| crystal | symmetry | system | method | remark | result | expt. |
|---|---|---|---|---|---|---|
| CsPb2F5 | I4/mmm | - | rev-vdW-DF2 | - | elastic constant C33 32.54 GPa; elastic constant C44 0.86 GPa; Poisson's ratio (Voigt–Reuss–Hill average) 0.375 | - |
| Co-Au compound Co4Au | I4/m, No. 87 | spins ferromagnetic | DFT-r2SCAN | - | ΔHf 0.13 eV atom⁻¹ | - |
| strontium yttrium sulfide (SrY2S4) | P2/m, No. 10 | - | DFT-HSE06 | - | crystal density 3.453 g cm⁻³; mean distance to the closest neighbouring atom 2.756 Å; a 6.778 Å; b-axis length 4.026 Å; lattice constant c 7.270 Å; conventional unit-cell parameter β 107.4 degrees | SrY2S4 (Th3P4 type, I-43d): density 4.2 g/cm³ (pycnometer) |
| Co-Cu compound CoCu2 | P-3m1, No. 164 | +3% biaxial strain in the (0001) plane, other dimensions held | PBEsol+DMFT | - | theoretical bandgap 0.00 eV | - |
| Fe2CoPt2Ni3 | Pmmm | -0.75% uniaxial strain along [100] | DFT-PBEsol | - | average DOS within approximately ±0.2 eV of the Fermi level 0.681 states/eV per atom; spin polarization near the Fermi level -43.66 %; maximum site-projected spin moment 2.914 μB; elastic strain energy 0.481 meV/atom; stress along the uniaxial loading direction (positive for tension) -1.463 GPa | - |
| Fe-Pt-Pd compound FePt4Pd | P4/mmm, No. 123 | spins up-up-down | r2SCAN-L | - | net magnetic moment μ 0.21 Bohr magnetons per atom | - |
| Co3Ge2Te2 | R-3m, No. 166 | - | DFT (LDA) | - | average DOS within approximately ±0.2 eV of the Fermi level 1.101 states/eV per atom; maximum site-projected spin moment 0.010 μB | - |
| L12 Ir3Ti | Pm-3m, No. 221 | at 8 GPa | DFT-HSE06 | - | average DOS within approximately ±0.2 eV of the Fermi level 0.474 states/eV per atom; average vF 5.878 10⁵ m/s | - |
| barium lead hafnium oxide (BaPbHf2O6) | Pmm2, No. 25 | - | mBJ | - | theoretical Eg^dir 4.764 eV | - |
| PtCo3Al4 | Im-3m | - | DFT-PBEsol | without LO-TO splitting | top zone-centre optical mode 398 cm⁻¹ | - |
| Pt-Cu-Ni compound PtCu4Ni2 | P-1, No. 2 | - | DFT-r2SCAN | - | average DOS within approximately ±0.2 eV of the Fermi level 0.690 states/eV per atom | - |
| beryllium mercury sulfide (BeHg3S4) | P-43m, No. 215 | - | DFT-r2SCAN | - | reciprocal of the direction-averaged inverse hole effective mass 0.883 m_e; median ħω of optical transitions 4.678 eV | - |
| W-Ru-Ti compound WRu6Ti5 | Cmmm, No. 65 | - | PET-OMat-S (machine-learned potential) | - | GH 99.00 GPa; VRH Young's modulus 257.9 GPa; Poisson's ratio (Voigt–Reuss–Hill average) 0.302; polycrystalline longitudinal elastic wave velocity vl 6.005 km/s; aggregate shear-wave velocity VS 3.196 km/s; Debye temperature ΘD from the average sound velocity 434.0 K | - |
| D022 Al3Nb | - | - | DFT-PBEsol | - | average DOS within approximately ±0.2 eV of the Fermi level 0.168 states/eV per atom; average vF 2.955 10⁵ m/s; energy relative to the Pm-3m phase -162.3 meV/atom | - |
| chalcopyrite CdGeAs2 | - | - | HSE12 | - | theoretical Eg^dir 0.838 eV | band gap 0.57 eV |
| Ba2TaO4 | I4/mmm | +1.6% uniaxial strain along [001] | DFT-r2SCAN | - | average DOS within approximately ±0.2 eV of the Fermi level 0.315 states/eV per atom; elastic strain energy 2.217 meV/atom; stress along the uniaxial loading direction (positive for tension) 2.488 GPa | - |